{"formula": "Pb2SnSe3", "sg": "Immm", "case": "(100) surface, 10.7 Å film", "xc": "RPBE", "remark": "doubtful: the k-points may have missed a band edge, or a crossing of bands", "electron affinity [eV]": 3.74}
{"formula": "HgZnSeTe", "sg": "R3m", "case": "(11-20) surface, 4.3 Å film", "xc": "HSEsol", "electron affinity [eV]": 3.62}
{"formula": "cerussite (lead carbonate)", "sg": "Pnma", "case": "(010) facet, 10.3 Å film", "xc": "WC", "electron affinity [eV]": 3.33}
{"formula": "CdI2-type GeI2", "sg": "P-3m1", "case": "sheet, 1 layer", "xc": "r2SCAN+rVV10", "electron affinity [eV]": 3.61}
{"formula": "NaAgClBr", "sg": "R3m", "case": "(11-20) facet, 4.1 Å film", "xc": "PBE", "electron affinity [eV]": 3.46}
{"formula": "SnCd2Se2Te", "sg": "P3m1", "case": "(11-20) facet, 4.2 Å film", "xc": "PBEsol", "electron affinity [eV]": 3.42}
{"formula": "chalcopyrite GaAlP2", "case": "(110) facet, 9.6 Å film", "xc": "PBEsol", "electron affinity [eV]": 4.65}
{"formula": "In3P2As", "sg": "I-4m2", "case": "(100) facet, 6.3 Å film", "xc": "PBE+D4", "electron affinity [eV]": 4.64}
{"formula": "TiSiC2", "sg": "P63mc", "case": "(10-10) facet, 13.8 Å film", "xc": "PBE", "electron affinity [eV]": 2.99}
{"formula": "chromium tantalate (CrTaO4)", "sg": "Pmn21", "case": "(100) facet, 4.5 Å film", "xc": "PBEsol", "electron affinity [eV]": 5.20}
{"formula": "Sn3Se4S2", "sg": "P-1", "case": "ultrathin sheet, 2 layers", "xc": "HSE06@PBE", "electron affinity [eV]": 5.02}
{"formula": "silver gallium oxide (AgGaO2)", "sg": "P3m1", "case": "(11-20) facet, 9.4 Å film", "xc": "PBEsol", "electron affinity [eV]": 5.68}
{"formula": "orthorhombic germanium monosulfide", "case": "ultrathin sheet, 1 layer", "xc": "HSE06@PBE", "electron affinity [eV]": 3.03, "experimental value": "GeS (Pnma): electron affinity = 4.11 eV (photoemission ionisation energy minus band gap)"}
{"formula": "α-tin monosulfide", "case": "(110) facet, 5.7 Å film", "xc": "LDA", "electron affinity [eV]": 4.61, "experimental value": "SnS (Pnma): electron affinity = 3.65 eV (single crystal, 300 K, XPS and IPES)"}
{"formula": "As4SO2Se3", "case": "ultrathin sheet", "xc": "PBE", "remark": "doubtful", "electron affinity [eV]": 4.45}
{"formula": "zincite (zinc oxide)", "case": "(10-10) facet, 11.2 Å film", "xc": "HSE06@PBE", "electron affinity [eV]": 4.77, "experimental value": "electron affinity = 4.6 eV (single crystal, (10-10) face, sputtered and annealed, extrapolated to time zero after annealing, ARUPS)"}